DFT results

As measured, unstrained SrWO4 (scheelite, I41/a) has a static permittivity of 8.1 (ceramic, microwave frequency). GGA-PBEsol gives scheelite SrWO4 (space group I41/a) (+3.6% uniaxial strain along [001]) an ε(0) of 9.4. In experiments on unstrained CaO (Fm-3m), the static permittivity is 11.8 (ceramic, at 1 MHz). GGA-PBE gives CaO ((001) in-plane biaxial strain of +2%) an ε(0) of 19.0. r2SCAN meta-GGA predicts that B3Al5N8 (space group Pm) has an ε(0) of 12.9. GGA-PBE gives Mg3SeTe2 (space group P63mc) an ε(0) of 8.0. GGA-PBE gives delafossite AgAlO2 (space group R-3m) an ε(0) of 10.7. When GeO2 (P42/mnm) is measured, the static permittivity is 14.5 (single crystal, in the basal plane, infrared reflectance). GGA-PBE predicts that alpha-quartz GeO2 (space group P3121) has an ε(0) of 6.4. GGA-PBE predicts that AgAlTe2 (space group I-42d) ((001) in-plane biaxial strain of +0.8%) (remark: doubtful) has an ε(0) of 11.0. GGA-PBE predicts that ScAgO2 (space group P63/mmc) has an ε(0) of 13.8. In experiments on unstrained BN (phase not stated), the static permittivity is 7.1 (298 K, from infrared measurement). DFT-LDA gives wurtzite BN (+2% strain along the [1-100] axis, no transverse cell relaxation) an ε(0) of 6.8. Measurements on unstrained BaO (Fm-3m) find a static permittivity of 31.1 (two-terminal capacitance at 1 MHz). GGA-PBE predicts that NiAs-type BaO (space group P63/mmc) (+0.5% biaxial strain in the (0001) plane) (remark: doubtful) has an ε(0) of 32.4. GGA-PBEsol predicts that MgZnO2 (space group P3m1) (-1.5% biaxial strain in the (0001) plane) has an ε(0) of 7.4. GGA-PBEsol gives YInN2 (space group R-3m) (keeping the ScInN2 lattice) an ε(0) of 25.0.